DFT results

- WSSe in R3m: GFN1-xTB (tight binding) cell volume per atom 17.5 Å^3/atom
- CoSi2 in P-3m1, at 4 GPa: GFN1-xTB (tight binding) (remark: doubtful: it relaxed to a cell whose proportions differ from the given one's by over 8%) cell volume per atom 13.2 Å^3/atom; vs experiment: CoSi2 (Fm-3m) at ambient pressure: volume = 12.87 Å³/atom (diffraction)
- Cr₃Ir in Pm-3n, +0.8% uniaxial strain along [110]: r2SCAN cell volume per atom 12.2 Å^3/atom; vs experiment: unstrained Cr3Ir (Pm-3n): volume = 12.71 Å³/atom (diffraction)
- HfZrCr4N6 in P3m1: PBEsol cell volume per atom 9.5 Å^3/atom
- Ti2TaMoSe8 in Pmm2, +1.2% biaxial strain in the (010) plane: LDA cell volume per atom 20.6 Å^3/atom
- ordered TiSi₀.₇₅Ge₀.₂₅ in P2/m, at 5 GPa: MACE-MPA-0 (machine-learned potential) cell volume per atom 14.3 Å^3/atom
- GeTiO4 in P312: MACE-MPA-0+D3(BJ) (machine-learned potential) cell volume per atom 20.5 Å^3/atom
- Ge₂Sc₂O₅ in P-3m1: rVV10 cell volume per atom 13.3 Å^3/atom
- Pb₂HfTiSe₆ in Pmm2: PBE cell volume per atom 30.1 Å^3/atom
- TeSeMoO9 in Amm2: PBE cell volume per atom 13.4 Å^3/atom
- In₈P₃NAs₄ in R3m: r2SCAN cell volume per atom 25.6 Å^3/atom
- BaCd4La in F-43m: PBEsol cell volume per atom 26.7 Å^3/atom
- ordered Ta₀.₅Nb₀.₅Mn₂ in Amm2: PBE cell volume per atom 13.3 Å^3/atom
- ZrWMo₂N₄ in P2/m, -1.5% uniaxial strain along [010]: r2SCAN cell volume per atom 10.5 Å^3/atom
- ordered Si₀.₅Ge₀.₅ in Imm2: PET-OMAD-S (machine-learned potential) cell volume per atom 21.2 Å^3/atom
- PbAl₂SnO₆ in P-3m1: PBE cell volume per atom 12.5 Å^3/atom
- Zr₃NbSe₈ in Pmm2: PBE+D3(BJ) cell volume per atom 24.4 Å^3/atom
- α-cristobalite SiO₂ in P4₁2₁2, -2% uniaxial strain along [001]: non-SCC DFTB (tight binding) cell volume per atom 13.2 Å^3/atom; vs experiment: unstrained SiO2 (P41212): volume = 14.35 Å³/atom (diffraction)
- rock-salt SiC: r2SCAN cell volume per atom 8.2 Å^3/atom; vs experiment: SiC (R3m): volume = 10.35 Å³/atom (diffraction)
- SnC in Pnnm: SevenNet-l3i5 (machine-learned potential) cell volume per atom 17.6 Å^3/atom
- WMoS₂Se₂ in P-6m2, +1.2% biaxial strain in the (0001) plane: optB86b-vdW cell volume per atom 19.5 Å^3/atom
- ZrSnSe₄ in P-3m1: r²SCAN+D3(BJ) cell volume per atom 25.9 Å^3/atom
- In2O3 in P-3m1: PET-OMat-S+D3(BJ) (machine-learned potential) cell volume per atom 12.6 Å^3/atom; vs experiment: In2O3 (R-3c): volume = 12.61 Å³/atom (diffraction)
- BaCaHf2O6 in I-42m: MACE-MPA-0+D3(BJ) (machine-learned potential) cell volume per atom 13.8 Å^3/atom